TiH2 (P4_2/mnm)
functional: WC
density of states N(E) averaged over approximately E_F ± 0.2 eV: 0.353 states/eV per atom

C15 CaNi2
functional: GGA-PBEsol
density of states N(E) averaged over approximately E_F ± 0.2 eV: 0.887 states/eV per atom
Voigt–Reuss–Hill shear modulus: 47.31 GPa
Hill-averaged Young's modulus: 123.2 GPa
stiffness matrix element C11: 155.1 GPa
stiffness matrix element C12: 78.27 GPa
stiffness matrix element C44: 54.36 GPa

In (I4/mmm), +1.5% biaxial strain in the (110) plane
functional: GGA-PBEsol
density of states N(E) averaged over approximately E_F ± 0.2 eV: 0.424 states/eV per atom
Fermi velocity averaged over the Fermi surface: 15.48 10⁵ m/s
ħω_p (directional average): 10.56 eV
mean ρ_0 × λ over crystal directions: 7.221 10⁻¹⁶ Ω m²
average of the two in-plane principal stresses (tension taken as positive): -0.142 GPa
experiment: unstrained In (I4/mmm): plasma energy 10.9 eV (unrestricted Drude plus two-Lorentz fit)

PdTe2 (P-3m1), at 2 GPa
functional: GGA-PBE
density of states N(E) averaged over approximately E_F ± 0.2 eV: 0.494 states/eV per atom
Fermi velocity averaged over the Fermi surface: 6.609 10⁵ m/s

alpha-Ta2C (P-3m1), -3.6% biaxial strain in the (0001) plane
functional: RPBE
density of states N(E) averaged over approximately E_F ± 0.2 eV: 0.219 states/eV per atom
energy difference ΔE with respect to the unstrained lattice: 67.38 meV per atom
average of the two in-plane principal stresses (tension taken as positive): -22.30 GPa

rock salt HfN (Fm-3m), +1.2% biaxial strain in the (110) plane
functional: GGA-PBEsol
density of states N(E) averaged over approximately E_F ± 0.2 eV: 0.307 states/eV per atom
Fermi velocity averaged over the Fermi surface: 10.71 10⁵ m/s
ħω_p (directional average): 9.159 eV
mean ρ_0 × λ over crystal directions: 6.620 10⁻¹⁶ Ω m²
energy difference ΔE with respect to the unstrained lattice: 5.645 meV per atom
average of the two in-plane principal stresses (tension taken as positive): 6.307 GPa
experiment: HfN (Fm-3m): plasma energy 7.3 eV (film, 295 K, Drude-Lorentz fit to published optical spectra)

ZnPt (P-6m2)
functional: GGA-PBEsol
density of states N(E) averaged over approximately E_F ± 0.2 eV: 0.500 states/eV per atom
Fermi velocity averaged over the Fermi surface: 7.119 10⁵ m/s
ħω_p (directional average): 7.729 eV
ħω_p,ab: 7.081 eV
Drude plasma energy ħω_p along the c axis: 8.883 eV
mean ρ_0 × λ over crystal directions: 7.385 10⁻¹⁶ Ω m²

LaAlGe (I41md), +2.4% biaxial strain in the (001) plane
functional: r²SCAN
density of states N(E) averaged over approximately E_F ± 0.2 eV: 0.253 states/eV per atom
ħω_p,ab: 2.059 eV
ρλ perpendicular to the c-axis: 56.14 10⁻¹⁶ Ω m²
energy difference ΔE with respect to the unstrained lattice: 10.38 meV per atom
average of the two in-plane principal stresses (tension taken as positive): 2.703 GPa

Al3N2As (P3m1)
functional: GGA-PBE
density of states N(E) averaged over approximately E_F ± 0.2 eV: 0.185 states/eV per atom

Y2C (R-3m), -1% biaxial strain in the (0001) plane
functional: GGA-PBE
density of states N(E) averaged over approximately E_F ± 0.2 eV: 0.884 states/eV per atom
Fermi velocity averaged over the Fermi surface: 2.266 10⁵ m/s
energy difference ΔE with respect to the unstrained lattice: 2.862 meV per atom
average of the two in-plane principal stresses (tension taken as positive): -1.902 GPa

VC2 (P6/mmm), on the lattice of VB2
functional: r²SCAN
density of states N(E) averaged over approximately E_F ± 0.2 eV: 0.692 states/eV per atom
Fermi velocity averaged over the Fermi surface: 5.019 10⁵ m/s
spin polarization near the Fermi level: 37.80 %
maximum site-projected spin moment: 0.646 Bohr magnetons

HfWMoC2 (R3m)
functional: optB88-vdW
density of states N(E) averaged over approximately E_F ± 0.2 eV: 0.680 states/eV per atom